Zr2Si (dizirconium silicide) (#140) was studied in DFT-PBEsol, where its lattice constant a equals 6.550 Å, its lattice constant c equals 5.262 Å, its density equals 6.193 g/cm³, its mean distance to the nearest neighbour equals 2.742 Å and its shortest distance between two atoms equals 2.631 Å. As measured, it has a = 6.612 Å (tetragonal) and a density of 5.96 g/cm³ (C16, calculated from X-ray cell). Within GFN1-xTB (tight binding), SnGe7 (#8) is found to have a calculated gap between filled and empty levels of 0.000 eV. Within PBE0@PBE, the (100) facet of Ga2Al3As5 (#44) (4.1 Å film) (remark: doubtful: the k-points may have missed a band edge, or a crossing of bands) is found to have an electron affinity of 3.1 eV. Within DFT-PBE, Ga substituting for Al in Ta3AlC2 (P63/mmc) (1 in 8) is found to have a density of states within about 0.4 eV of the Fermi level of 0.192 states/eV per atom. Within DFT-PBEsol, a (110)-oriented slab of ZrC (zirconium carbide) (about 8 Å thick) is found to have a lattice constant a of 3.301 Å, a lattice constant b of 4.669 Å, a mean distance to the nearest neighbour of 2.254 Å and a height between the outermost atoms of 6.451 Å. Within MACE-MPA-0 (machine-learned potential), a neutral Co vacancy in Nb4Co4Sn3Pb (P-43m) (24-atom cell, from the pure elements) is found to have a formation energy of 2.3 eV. Within HSEsol, In2ScAlN4 (#8) is found to have a calculated band gap of 2.1 eV. The (11-20) facet of Nb2CSb MAX phase (5.0 Å film) was studied in DFT (r2SCAN), where its surface energy equals 1.8 J/m². Within r²SCAN+rVV10, the (10-10) surface of Mn3Ir (P63/mmc) (13.4 Å film) (remark: doubtful) is found to have a surface energy of 3.3 J/m². Within HSE03, the (11-20) facet of Zn2STe (#156) (6.1 Å film) is found to have a calculated smallest direct gap of 2.961 eV. Within DFT (r2SCAN), Si2CGe (#31) is found to have a density of states within about 0.2 eV of the Fermi level of 0.112 states/eV per atom. A neutral W vacancy in WN (P63mc) (36-atom cell) was studied in DFT-PBEsol, where its density of states within about 0.4 eV of the Fermi level equals 0.582 states/eV per atom. Within MS2, B substituting for C (next to 1 Si and 3 Ti) in TiSiC2 (R3m) (1 in 14) (remark: doubtful: it includes the strain energy of another functional's geometry) is found to have a substitution energy of 2.4 eV. The (311) facet of Au (gold) (#225) (6.2 Å film) was studied in r²SCAN+D4 (remark: doubtful: it includes the strain energy of another functional's geometry), where its surface energy equals 1.3 J/m². Measurements on Au (fcc, Fm-3m) find a mean surface energy of 1.4 J/m² (solid surface tension). A lead-on-platinum substitution (PbPt) in Cu3Au-type PtCu3 (25% Pb) was studied in DFT (r2SCAN), where its density of states within about 0.4 eV of the Fermi level equals 0.251 states/eV per atom. Within DFT (r2SCAN), a neutral vacancy on the silicon sublattice (VSi) (site 1 of 3) in Ru2Co3Si5 (#123) (40-atom cell, from the pure elements) (remark: doubtful: it includes the strain energy of another functional's geometry) is found to have a formation energy of -0.8 eV. Within DFT-PBE, the (100) surface of Nb2AsP (Imm2) (6.8 Å film) is found to have a mean distance to the nearest neighbour of 2.487 Å, a distance between the film's outermost nuclei of 5.332 Å and a shortest distance between two atoms of 2.384 Å. The (100) facet of NaZnP (#129) (6.0 Å film) was studied in DFT-PBEsol, where its ionization potential equals 3.9 eV. The (100) facet of Ga2S3 (gallium(III) sulfide) (#44) (12.6 Å film) was studied in DFT (r2SCAN) (remark: doubtful: it includes the strain energy of another functional's geometry), where its surface energy equals 0.4 J/m². The (100) facet of columbite titanium dioxide (4.6 Å film) was studied in DFT-PBE, where its ionization potential equals 7.9 eV. Measurements on TiO2 (anatase, I41/amd) find an ionisation energy of 7.3 eV (valence band maximum relative to vacuum). In2GaSe3 (P1) was studied in r²SCAN+D3(BJ), where its lattice constant a equals 6.809 Å, its lattice constant b equals 6.811 Å and its lattice constant c equals 8.616 Å. Within PBE+D4, the (010) facet of FeB-type lanthanum monosilicide (5.9 Å film) is found to have a work function of 3.0 eV. Within DFT (r2SCAN), the (11-20) facet of SrAlGe (#187) (8.7 Å film) is found to have a work function of 3.8 eV. Within DFT-PBE, the (110) facet of monoclinic Cr3Se4 (#12) (3.5 Å film) is found to have a net magnetic moment of 1.4 μB per atom. The (100) facet of rutile vanadium dioxide (9.1 Å film) was studied in vdW-DF2, where its work function equals 5.9 eV. As measured, VO2 (P21/c) has a work function of 4.81 eV. pyrite-type tin dioxide was studied in DFT-PBEsol, where its volume equals 11 Å³ per atom. Experimentally, SnO2 (P42/mnm) has a volume of 11.91 Å³/atom (diffraction). The (0001) surface of hcp Pd (P63/mmc) (6.8 Å film) was studied in DFT (LDA), where its density of states within about 0.2 eV of the Fermi level equals 2.303 states/eV per atom. K2AlInTe4 (#121) was studied in DFT (LDA), where its hole mass (harmonic mean over directions) equals 0.564 m_e and its energy of mixing from KInTe2 and KAlTe2 in the I4/mcm structure equals 3.104 meV/atom. An isolated sheet of BiSbS2I2 (#31) (2 layers) was studied in PBE+D3, where its cleavage energy equals 0.4 J/m². The (001) facet of Fe2Co3 (#139) (7.1 Å film) was studied in DFT-PBE, where its work function equals 4.0 eV. δ-molybdenum mononitride (#186) was studied in DFT-PBEsol, where its density of states within about 0.4 eV of the Fermi level equals 0.391 states/eV per atom. Within HSE06@PBE, the (100) facet of t-hafnium oxide (5.4 Å film) is found to have an electron affinity of 1.6 eV. As measured, HfO2 (phase not stated) has an electron affinity of 2.5 eV.